At the HSE06 level, Pt3AuZn4 in P4/mmm shows a calculated band gap of 0.0 eV.

According to r2SCAN+SOC, Cu2SnTe3 in Imm2, no. 44 has a volume of 29 Å³ per atom.

At the PBEsol on HSE06 bands+SOC level, ScInAl2N4 in R-3m, no. 166 (-3.6% equibiaxial strain in (0001)) (remark: doubtful) shows a hole mobility at 300 K (mean over directions) of 78.04 cm²/(V s).

At the HSE06 level, Ag2In in Cmcm, no. 63 (-1.5% equibiaxial strain in (001)) (remark: without LO-TO splitting) shows a highest zone-center phonon of 151 cm⁻¹.

At the HSE06 level, cadmium nitride in C2/m, no. 12 (at the lattice parameters of Ca3N2) shows a calculated band gap of 0.0 eV.

At the v2-sregTM level, CdPb3Se3Te in R3m shows a calculated band gap of 1.2 eV.

At the HSEsol level, HfVI6 in C2/m, no. 12 (+1.5% equibiaxial strain in (0001), other strain components zero) shows a magnetic moment of 0.0 μB per atom.

According to HSE06, Fe2Pt3Mn in C2/m, no. 12 (remark: not the ground state) has a calculated band gap of 0.0 eV.

At the PBEsol level, Cs2ThBr3Cl2I in Fmm2, no. 42 shows a hole mass (harmonic mean over directions) of 1.002 m_e and a highest zone-centre vibration of the computed cell of 274.5 cm⁻¹.

According to HSE06, WZ indium(III) phosphide (ε_[11-20] = -1.6%, uniaxial) has a calculated band gap of 1.4 eV. In the lab, InP (P63mc) shows a band gap of 1.42 eV (nanostructure, 300 K, photoluminescence).

According to HSE06, MgLaNi2P2 in P-3m1, no. 164 has a formation energy of -1.0 eV per atom.

At the LDA level, CdGaAsS in R3m (remark: without LO-TO splitting) shows a highest zone-center phonon of 322 cm⁻¹.

At the r²SCAN level, TlCdAsCl6 in P312 (on the lattice of TlCdSbCl6) shows a mean distance to the nearest neighbour of 2.635 Å and a mean distance from the As site to its 6 nearest neighbours of 2.536 Å.

At the r²SCAN level, Cd3In3P3Se2S in Cm shows a formation energy of -0.6 eV per atom.

According to HSE06+D3(BJ), TaWV2S8 in Pmm2 (+1.6% biaxial strain in the (010) plane) has a calculated band gap of 0.0 eV.

According to GW (G₀W₀@r2SCAN), GaAsSSe3 in P1, no. 1 (at the lattice parameters of InAsSSe3) has a calculated band gap of 2.1 eV.